Simulation summary

According to DFT-PBEsol, Ruddlesden–Popper Sr3Ti2O7 (I4/mmm) has an elastic constant C33 of 272.0 GPa, an elastic constant C44 of 79.40 GPa, a Poisson's ratio (Hill average) of 0.253, a longitudinal speed of sound in a polycrystal of 7.308 km/s, a transverse speed of sound in a polycrystal of 4.201 km/s and an elastic Debye temperature of 594.3 K. At the DFT-PBEsol level, hexagonal AlAuTi (No. 194) shows an elastic constant C33 of 181.7 GPa, an elastic constant C44 of 49.79 GPa, a Poisson's ratio (Hill average) of 0.315, a longitudinal speed of sound in a polycrystal of 4.892 km/s, a transverse speed of sound in a polycrystal of 2.542 km/s and an elastic Debye temperature of 336.6 K. At the DFT-PBEsol level, tetragonal Ag₂AlInZn₂Zr₂ (No. 115) shows an elastic constant C33 of 133.4 GPa, an elastic constant C44 of 37.79 GPa, a Poisson's ratio (Hill average) of 0.387, a longitudinal speed of sound in a polycrystal of 4.364 km/s, a transverse speed of sound in a polycrystal of 1.871 km/s and an elastic Debye temperature of 242.0 K. According to r2SCAN+rVV10, trigonal S₂Se₆Te₂Ti₅ (No. 156) has an elastic constant C33 of 38.73 GPa, an elastic constant C44 of 12.27 GPa and a Poisson's ratio (Hill average) of 0.230. At the DFT-PBEsol level, TaNbCN (P63mc) shows an elastic constant C33 of 613.8 GPa, an elastic constant C44 of 175.7 GPa, a Poisson's ratio (Hill average) of 0.257, a longitudinal speed of sound in a polycrystal of 7.053 km/s, a transverse speed of sound in a polycrystal of 4.036 km/s and an elastic Debye temperature of 600.9 K. At the DFT-PBEsol level, tetragonal NbRu₆Ti (No. 123) shows an elastic constant C33 of 400.2 GPa, an elastic constant C44 of 165.7 GPa, a Poisson's ratio (Hill average) of 0.303, a longitudinal speed of sound in a polycrystal of 6.448 km/s, a transverse speed of sound in a polycrystal of 3.431 km/s and an elastic Debye temperature of 473.2 K. According to DFT-PBEsol, khatyrkite (Al₂Cu) has an elastic constant C33 of 194.7 GPa, an elastic constant C44 of 28.70 GPa, a Poisson's ratio (Hill average) of 0.324, a longitudinal speed of sound in a polycrystal of 6.090 km/s, a transverse speed of sound in a polycrystal of 3.109 km/s and an elastic Debye temperature of 425.5 K. In experiments on it, the Poisson's ratio is 0.34 (4.2 K, ultrasonic pulse-echo) and the Debye temperature is 402 K (single crystal, from elastic constants, pulse-echo-overlap elastic constants at 4.2 K). At the DFT-PBEsol level, rhombohedral Ag₂AsCl₆K (No. 148) shows an elastic constant C33 of 17.50 GPa, an elastic constant C44 of 4.82 GPa, a Poisson's ratio (Hill average) of 0.336, a longitudinal speed of sound in a polycrystal of 2.771 km/s, a transverse speed of sound in a polycrystal of 1.379 km/s and an elastic Debye temperature of 151.7 K. At the DFT-PBEsol level, hexagonal CuSi₂Y₃Zn₃ (No. 189) shows an elastic constant C33 of 169.4 GPa, an elastic constant C44 of 92.60 GPa, a Poisson's ratio (Hill average) of 0.228, a longitudinal speed of sound in a polycrystal of 5.500 km/s, a transverse speed of sound in a polycrystal of 3.267 km/s and an elastic Debye temperature of 410.1 K. According to DFT-PBEsol, rhombohedral Bi₂IrLiO₆ (No. 146) has an elastic constant C33 of 72.44 GPa, an elastic constant C44 of 41.07 GPa, a Poisson's ratio (Hill average) of 0.270, a longitudinal speed of sound in a polycrystal of 3.619 km/s, a transverse speed of sound in a polycrystal of 2.032 km/s and an elastic Debye temperature of 290.1 K. At the DFT-PBEsol level, Pb2Ge3 (R3m) shows an elastic constant C33 of 78.68 GPa, an elastic constant C44 of 19.15 GPa, a Poisson's ratio (Hill average) of 0.296, a longitudinal speed of sound in a polycrystal of 3.204 km/s, a transverse speed of sound in a polycrystal of 1.724 km/s and an elastic Debye temperature of 184.8 K. According to DFT-PBEsol, tetragonal C₄HfNbTi₂ (No. 99) has an elastic constant C33 of 599.9 GPa, an elastic constant C44 of 181.8 GPa, a Poisson's ratio (Hill average) of 0.203, a longitudinal speed of sound in a polycrystal of 8.252 km/s, a transverse speed of sound in a polycrystal of 5.040 km/s and an elastic Debye temperature of 749.3 K.